Y₂O₂Te (I4/mmm) (+1% (110) biaxial strain) was studied in DFT (r2SCAN), where its atomic volume equals 19.5 Å^3/atom.
Sn₂Mg₂Rb₃Cs (Pm) was studied in DFT (LDA), where its formation energy equals -0.26 eV per atom.
CuNiPdY₃Si₃ (P-6) (-1.2% (0001) biaxial strain) was studied in DFT (r2SCAN), where its atomic volume equals 17.4 Å^3/atom.
CH₆N₄O₄ (P2₁/c) (pressurized to 4 GPa) was studied in HSE06+D3, where its computed band gap equals 3.50 eV.
Within hybrid DFT (HSE06), wurtzite-stannite ZnCu₂SiSe₄ (+2% (010) biaxial strain) is found to have a computed direct band gap of 1.588 eV, an E_strain of 6.096 meV/atom and a mean in-plane normal stress in the tension-positive convention of 2.319 GPa. In the lab, unstrained ZnCu2SiSe4 (wurtz-stannite, Pmn21) shows a smallest direct gap of 2.35 eV (300 K).
Cr₂VTiN₄ (Pmmm) (pressurized to 2 GPa) was studied in hybrid DFT (HSE06) (remark: doubtful), where its computed band gap equals 0.00 eV.
Al₂U (Fd-3m) ([001] axis strained by +3%, remaining dimensions unchanged) was studied in DFT (PBEsol), where its density of states within about 0.2 eV of the Fermi energy equals 1.843 states/eV per atom, its spin polarization around the Fermi energy equals 41.15 %, its max. atomic spin moment m_s equals 2.071 μB, its E_strain equals 9.996 meV/atom and its σ_uniaxial (tensile > 0) equals 5.527 GPa.
Within r2SCAN+D3(BJ), PtMo₃S₇Te (Pm) ([100] axis strained by +2.4%, remaining dimensions unchanged) is found to have a mean nearest-neighbour (NN) spacing of 2.411 Å, a min. Te–1NN distance of 2.719 Å and a longest Te bond length in the first coordination shell of 2.736 Å.
Within LDA (VWN), Ti5Ge2Si3 (P2/m) is found to have a computed band gap of 0.00 eV.
C₁₈H₁₀F₆ (P-1) (pressurized to 2 GPa) was studied in r2SCAN+D3(BJ), where its atomic volume equals 8.9 Å^3/atom. When C18H10F6 (P-1) at ambient pressure is measured, the volume is 10.45 Å³/atom (183 K, diffraction).
Within SevenNet-l3i5+D3(BJ) (machine-learned potential), C14Cl8S2 (P21/c) is found to have a formation energy of -0.06 eV per atom.
Within EAM (force field), Cu₅Pd₄ (I4/mmm) is found to have an elastic modulus C44 of 64.07 GPa, a polycrystalline Poisson's ratio ν (Hill average) of 0.384, a longitudinal acoustic velocity (polycrystalline average) of 4.339 km/s, a shear sound speed (polycrystalline) of 1.880 km/s and a θ_D from the mean sound velocity of 266.8 K.
Within hybrid DFT (HSE06), NbZnAgO₄ (I-4) (-0.75% (001) biaxial strain) is found to have a computed band gap of 3.73 eV.
Al₃Np (Pm-3m) (+3% [110] uniaxial strain) was studied in SevenNet-0 (machine-learned potential) (remark: not the ground state; without LO-TO splitting), where its maximum zone-center phonon frequency (no LO-TO splitting) equals 223 cm^-1.
Within optPBE-vdW, Nb4GaC2P (P-6m2) (at 4.5 GPa) is found to have an atomic volume of 14.0 Å^3/atom.
ZnPtTaLi (F-43m) was studied in DFT (r2SCAN), where its formation energy equals -0.49 eV per atom.
Within DFT (PBEsol), Lu₂YLa₃O₉ (P3m1) is found to have an atomic volume of 14.4 Å^3/atom.
Au₄Ti (I4/m) ((001)-plane biaxial strain: +2%, cell clamped out of plane) was studied in optPBE-vdW, where its E_strain equals 11.52 meV/atom and its mean in-plane normal stress in the tension-positive convention equals 5.036 GPa.
PbHgSeTe (P4mm) was studied in PET-OMat-S (machine-learned potential), where its wavenumber of the lowest-lying optical phonon at the Brillouin zone centre (negative if imaginary) equals -44.40 cm^-1.
Ir₂MoTiY (I-4m2) was studied in LAK, where its computed band gap equals 0.00 eV.
Within PET-OMat-S (machine-learned potential), MgAgAs-type PdErSb is found to have an atomic volume of 23.5 Å^3/atom.
Bi₂Sc₂Sb₂S₉ (Cm) was studied in TASK, where its computed band gap equals 1.71 eV.
In2GeS4 (I-4m2) was studied in PET-OMat-S (machine-learned potential), where its formation energy equals -0.35 eV per atom.
AuAg₂Pt₃Mg₆Ba₃ (Fmm2) was studied in DFT (PBEsol), where its atomic volume equals 23.6 Å^3/atom.
MgHg2Te3 (P-3m1) (on the lattice of CdHg2Te3) was studied in DFT (r2SCAN), where its density of states within about 0.2 eV of the Fermi energy equals 0.527 states/eV per atom.
Within vdW-DF-C09, CSe₂ (R-3c) is found to have a computed direct band gap of 2.368 eV.
Pu (Fddd) (+3.6% (010) biaxial strain) was studied in LDA+SOC (remark: doubtful: it relaxed to a cell whose proportions differ from the given one's by over 8%), where its atomic volume equals 17.3 Å^3/atom. As measured, unstrained Pu (P21/m) has a volume of 20.04 Å³/atom (diffraction).
Within hybrid DFT (HSE06), BeCdPb₂Se₄ (P3m1) is found to have a computed band gap of 1.11 eV.
Within hybrid DFT (HSE06), Zn₃Hg₃Se₄Te₂ (Cm) (-0.8% (100) biaxial strain) is found to have a computed direct band gap of 0.788 eV, an E_strain of 1.093 meV/atom and a mean in-plane normal stress in the tension-positive convention of -0.605 GPa.
Within hybrid DFT (HSE06), Ti₂Hf₃Pb₅O₁₅ (R3m) (pressurized to 15 GPa) is found to have a ΔV/V_0 of -8.094 %.
Within DFT (r2SCAN), Ti3TaCd2C2 (P3m1) is found to have a K_0 of 130 GPa.
Within hybrid DFT (HSE06), Mo₃HfSe₂Te₆ (P3m1) (+1.2% [0001] uniaxial strain) is found to have a density of states within about 0.4 eV of the Fermi energy of 0.129 states/eV per atom.